{"compound": "AgCl", "space_group": "F-43m", "system": "+2% uniaxial strain along [110]", "measured": "unstrained AgCl (rock salt, Fm-3m): density = 5.57 g/cm³ (300 K, X-ray)", "method": "PBE", "mass density [g/cm³]": 4.288, "mean NN distance [angstrom]": 2.619, "smallest first-neighbour distance of silver [angstrom]": 2.619, "d_max from Ag to its first coordination shell [angstrom]": 2.627, "mean transverse strain ε_trans [%]": -0.905}
{"compound": "MnLiOS", "space_group": "P3m1, No. 156", "method": "HSE06", "remark": "doubtful: the run may have ended in a false, metastable or unconverged electronic or spin state", "highest spin magnetic moment among all atomic sites [μB]": 1.894}
{"compound": "thortveitite-type Mn2P2O7", "space_group": "C2/m", "system": "-1% biaxial strain in the (100) plane", "method": "LDA", "magnetic moment per atom [μB per atom]": 0.91}
{"compound": "ordered In₀.₂₅Al₀.₇₅N", "space_group": "P3m1, No. 156", "method": "revPBE+D3(BJ)", "average electron effective mass [m₀]": 0.27}
{"compound": "SnPtS2Se2", "space_group": "P-3m1", "method": "PBE+D3(BJ)", "unit cell dimension a [angstrom]": 3.727, "length of lattice vector c [angstrom]": 10.63, "mass density [g/cm³]": 6.957, "mean NN distance [angstrom]": 2.559}
{"compound": "HfSi₅N₈", "space_group": "I4̄, No. 82", "method": "PBEsol", "formation energy from the elements [eV atom⁻¹]": -1.14}
{"compound": "ScLaO₃", "space_group": "P3m1, No. 156", "measured": "ScLaO3 (Pnma): volume = 13.31 Å³/atom (diffraction)", "method": "PBE", "volume per atom [Å³ per atom]": 14.2}
{"compound": "IrMo₃O₈", "space_group": "R3̄, No. 148", "system": "-1.6% biaxial strain in the (0001) plane", "method": "r2SCAN", "electronic DOS in a window of about ±0.4 eV centered on the Fermi energy [states/eV per atom]": 0.217, "spin polarization near the Fermi level [%]": 82.55, "highest spin magnetic moment among all atomic sites [μB]": 1.057}
{"compound": "fcc Ni", "measured": "C12 = 147 GPa (cubic, single crystal, 298 K), C44 = 122 GPa (single crystal, 298 K, zero magnetic field), ordered moment = 0.62 μB (for Ni, neutron scattering), Poisson's ratio = 0.3 (fcc, 298 K), longitudinal speed of sound = 5600 m/s (298 K), transverse speed of sound = 2990 m/s", "method": "PBEsol", "C12 [GPa]": 185.8, "C44 [GPa]": 150.4, "highest spin magnetic moment among all atomic sites [μB]": 0.667, "ν_H": 0.297, "polycrystalline P-wave velocity [km/s]": 6.320, "polycrystalline transverse sound velocity [km/s]": 3.396}
{"compound": "GeSSe", "system": "ultrathin sheet, on the lattice of SnSSe", "method": "HSE06", "ionization potential (IP) [eV]": 6.75}
{"compound": "β-MoSi2", "space_group": "P6222", "measured": "MoSi2 (I4/mmm): bulk modulus = 210 GPa", "method": "PBEsol", "bulk modulus B_0 [GPa]": 221}
{"compound": "Nb₂CaBaO₆", "space_group": "Fm3̄m, No. 225", "method": "MACE-MPA-0 (machine-learned potential)", "formation energy from the elements [eV atom⁻¹]": -2.85}